Computed values

[DFT-PBEsol] HfVW2O10 (Cm): calculated band gap = 0.00 eV
[HLE17] Sn₄Ca₂Se₃S₃ (P2/m, #10): calculated band gap = 1.12 eV
[DD-PBE0] PdCs₂F₆ (Fm-3m, #225), keeping the Fr₂PdF₆ lattice: calculated band gap = 8.04 eV
[DFT-HSE06] Mg₆O₅Se (C2/m, #12): calculated band gap = 4.21 eV
[DFT-HSE06] Na2ZnSiTe4 (I-4) (remark: doubtful: it relaxed to a cell whose proportions differ from the given one's by over 8%): calculated band gap = 2.55 eV
[AM05] Cs2CrClBr5 (I4mm), spins alternating (001) planes: calculated band gap = 0.00 eV
[TASK] Sc4Ru3Pd (Cmmm): calculated band gap = 0.00 eV
[TASK] Cd5Se4Te (I4/mmm): calculated band gap = 0.00 eV [experimental value: CdSe0.8Te0.2 (alloy, P63mc): band gap = 1.56 eV (film, optical absorption)]